crystal	space group	case	method	remark	result	expt.
(010) M'-DyTaO4 surface	-	t_film = 5.4 Å	r2SCAN	not the ground state	IP 6.08 eV	-
(100) monoclinic Ti2Nb3Ru5 surface	No. 12	t_film = 19.4 Å	SevenNet-l3i5 (machine-learned potential)	-	surface energy per unit area 1.50 J/m²	-
tetragonal Na6S2O9	No. 139	neutral V_S defect, 34 atoms per supercell	r2SCAN	-	calculated energy gap between occupied and unoccupied states 1.038 eV	-
orthorhombic ScZr2PdCu2Al3	No. 38	Au_Pd defect, 1-in-4 replacement	PBEsol	-	substitution energy E_sub 0.46 eV	-
BaMgBiH	P3m1	-	SCAN	-	CBM effective mass 0.24 m_0	-
monoclinic Sn5Ge2Si5	No. 6	-	rVV10	doubtful	N(E) within ~0.4 eV of EF 0.121 states/eV per atom	-
monoclinic Mg4Pt2PdZn	No. 12	-	HSE06	-	average volume per atom 16.0 Å³/atom	-
(100) tetragonal Ag2CuSnSe4 surface	No. 82	t_film = 5.9 Å	PBEsol	-	calculated electronic band gap 0.00 eV	-
trigonal HfZr2SnS8	No. 156	Sb_S defect (site 1 of 8), 1-in-24 replacement	revTPSS	doubtful: it includes the strain energy of another functional's geometry	substitution energy E_sub 2.05 eV	-
tetragonal Ir3PtGa4	No. 123	Hg_Ga defect (14-fold site), 1-in-16 replacement	r²SCAN+SOC	-	N(E) within ~0.4 eV of EF 0.260 states/eV per atom	-
orthorhombic BaPb3Mg2F12	No. 38	-	LDA	-	calculated electronic band gap 4.77 eV	-
TbTlSe2	R-3m	(11-20) surface, 4.1 Å film	PBEsol	-	work function Φ 4.53 eV	-
monoclinic CuGeO3	No. 14	-	PBEsol	doubtful: two programs disagree under PBEsol	calculated electronic band gap 0.16 eV	CuGeO3 (Pmma): optical gap = 3.5 eV (roughly, at an unstated temperature, from the absorption edge)
tetragonal NiAl2O4	No. 141	Ta_Ni defect, 1-in-4 replacement	BEEF-vdW	doubtful: it includes the strain energy of another functional's geometry	substitution energy E_sub -1.50 eV	-
(001) monoclinic Bi2Te2Se surface	No. 11	t_film = 11.9 Å	HSE06	-	average nearest-neighbor distance 2.863 Å; distance between the top and bottom atomic planes of the slab 9.588 Å; shortest interatomic distance 2.822 Å	-
monoclinic ScHf3Al8	No. 8	Cd_Al defect (site 2 of 4), 1-in-24 replacement	r²SCAN+SOC	doubtful: it includes the strain energy of another functional's geometry	substitution energy E_sub 0.90 eV	-
monoclinic YNiF5	No. 15	-	PBEsol	not the ground state	lowest zone-center optical phonon frequency (negative if imaginary) 48.31 1/cm	-
Ag3BrI2	Imm2	(100) surface, 11.3 Å film	TASK	-	calculated electronic band gap 2.71 eV	-
cubic Sc2Ru6B	No. 225	-	PBEsol+DMFT	-	long-time d-shell moment in the paramagnet (maximum over sites) 0.168 Bohr magnetons; largest instantaneous d-shell magnetic moment 1.526 Bohr magnetons; mass enhancement factor 1.202	-
orthorhombic Ti3Ni4Ge2SnSi	No. 44	-	r2SCAN	-	calculated density 7.109 g/cm^3; average nearest-neighbor distance 2.395 Å; a-axis length 3.809 Å; lattice constant b 6.549 Å; unit-cell edge length c 12.56 Å; average distance between Si and its 6 nearest neighbours 2.286 Å	-
(11-20) hexagonal IrB surface	No. 187	t_film = 4.5 Å	PBEsol	-	surface energy per unit area 2.64 J/m²	-
(010) orthorhombic Ag2ZnGeS4 surface	No. 31	t_film = 13.9 Å	r2SCAN	-	EA 4.04 eV	-
trigonal CaZnO2	No. 152	Ag_Zn defect, 1-in-9 replacement	B3LYP	-	calculated largest spacing between adjacent energy levels near the Fermi level 2.100 eV; calculated energy gap between occupied and unoccupied states 1.826 eV; total spin moment ms of the cell 1 Bohr magnetons; largest local magnetic moment (spin contribution) 0.330 Bohr magnetons	-
trigonal InSnCrF6	No. 143	-	MS1	-	CBM effective mass 1.19 m_0	-